[MEAM (force field)] 3C-SiC (F-43m), +1.5% biaxial strain in the (111) plane: average volume per atom = 10.6 Å^3/atom; vs experimental value: unstrained SiC (F-43m): volume = 10.35 Å³/atom (diffraction)
[HSE06] HfZrHgIn (I4/mmm), at 15 GPa: mean density of states in a window of roughly ±0.2 eV centred on E_F = 0.490 states/eV per atom
[MACE-MPA-0 (machine-learned potential)] NiCoO2 (R-3m), +1.2% biaxial strain in the (0001) plane: minimum optical phonon frequency ω_min at the Γ point (imaginary modes negative) = 135.7 1/cm
[PBEsol] Ti4SnC2Se (P-6m2), on the lattice of Zr4SnC2Se: phonon contribution to the basal-plane electrical resistivity at 300 K = 34.32 micro-ohm cm, electron-phonon coupling constant λ = 0.311, electron MFP at 300 K = 4.815 nm
[r2SCAN] SrCaRh3Mg (R3m) (remark: doubtful: the average over energy may be far from the value at the Fermi level itself, and can even change the other way): mean density of states in a window of roughly ±0.4 eV centred on E_F = 0.821 states/eV per atom
[HSE06] Ni2NbPO7 (Cm) (remark: not the ground state): magnetic moment = 0.36 Bohr magnetons per atom
[r2SCAN+rVV10] MnV3Se8 (P-3m1): average volume per atom = 20.6 Å^3/atom
[HSE06] CoI3 (R-3), at 1.5 GPa: calculated bandgap energy = 1.51 eV
[PBEsol] Zr4AuCu (Cmmm): ΔH_f = -0.28 eV/atom
[HSE06+D3(BJ)] ordered Zr0.5Ti0.5S3 (Pm) (remark: without LO-TO splitting): ω_max(Γ) = 592 1/cm
[r2SCAN] Cd2Zn5S4Se3 (R3m): theoretical density = 4.833 g/cm3, average nearest-neighbor distance ⟨d_NN⟩ = 2.416 Å, unit-cell parameter a = 3.972 Å, cell parameter along the c axis = 69.17 Å, ⟨d_NN⟩ (Cd site, 4-fold coordination) = 2.539 Å
[vdW-DF2] ThOHI (R-3m): elastic modulus C13 = 9.93 GPa, elastic modulus C33 = 39.93 GPa, elastic modulus C44 = 6.19 GPa, Poisson's ratio (Hill) = 0.270
[PBEsol] NbNi2 (Fd-3m): mean density of states in a window of roughly ±0.2 eV centred on E_F = 1.693 states/eV per atom
[PBEsol] Ga2Al2P3Sb (P3m1): K_0 = 74 GPa
[HSE06] InRhF6 (R-3): average volume per atom = 13.8 Å^3/atom
[HSE06+D3(BJ)] Au2BrI (P-421m), at 1 GPa: calculated minimum direct energy gap = 2.559 eV
[HSE06] Nb3Sb (Pm-3n), at 2 GPa: mean density of states in a window of roughly ±0.2 eV centred on E_F = 0.228 states/eV per atom
[r2SCAN] Cs2Mg2Si2O7 (P-31m) (remark: without LO-TO splitting): ω_max(Γ) = 862 1/cm
[PBEsol] wurtzite-derived BeSiN2, -1.6% biaxial strain in the (001) plane: minimum optical phonon frequency ω_min at the Γ point (imaginary modes negative) = 285.6 1/cm, average ε_∞ = 4.594, directionally averaged long-wavelength refractive index = 2.143
[r2SCAN] KNaTl2I4 (P2/m): minimum optical phonon frequency ω_min at the Γ point (imaginary modes negative) = 22.19 1/cm, average ε_∞ = 3.868, directionally averaged long-wavelength refractive index = 1.967
[PET-OMat-S (machine-learned potential)] NiCuAl2 (P4/mmm): average volume per atom = 12.5 Å^3/atom
[r2SCAN] Ti2Te (P6_3/mmc): minimum optical phonon frequency ω_min at the Γ point (imaginary modes negative) = 75.63 1/cm
[LDA] Bi2Sb2S3Te3 (R-3m): K_0 = 47 GPa
[PET-MAD-S 1.6+D3(BJ) (machine-learned potential)] SiCl4 (I-42m): minimum optical phonon frequency ω_min at the Γ point (imaginary modes negative) = 58.85 1/cm
[PBEsol] BaAuP (I4_1md), on the lattice of BaAgP: average nearest-neighbor distance ⟨d_NN⟩ = 2.803 Å, ⟨d_NN⟩ (Au site, 3-fold coordination) = 2.550 Å
[r2SCAN] MgHg2ZnTe4 (P3m1), +1.12% shear strain between [11-20] and [0001]: minimum optical phonon frequency ω_min at the Γ point (imaginary modes negative) = 17.82 1/cm
[r2SCAN+SOC] KInS (P2_1/m), +2% biaxial strain in the (001) plane: E_strained − E_unstrained = 1.779 meV/atom, average in-plane normal stress (+ tensile, − compressive) = 0.459 GPa
[PBEsol] LiAg3TiSe2S2 (Cmm2): average volume per atom = 23.1 Å^3/atom
[DD-r2SCANH] CoIr3Sb4Te4 (R3): calculated bandgap energy = 1.02 eV
[HISS] LaLuV2O8 (I-4m2): m_e* = 1.07 m₀
[r2SCAN] YPd2AlGa2 (P-3m1): product of resistivity and electron mean free path along the c direction = 15.01 10⁻¹⁶ Ω m²
[HSE06] PdNi2Ga (P4/mmm), +0.8% biaxial strain in the (110) plane (remark: doubtful: it relaxed to a cell whose proportions differ from the given one's by over 8%): mean density of states in a window of roughly ±0.2 eV centred on E_F = 0.249 states/eV per atom, spin polarization near E_F = 8.24 %, largest atomic spin magnetic moment = 0.803 μB, E_strained − E_unstrained = 1.516 meV/atom, average in-plane normal stress (+ tensile, − compressive) = 2.376 GPa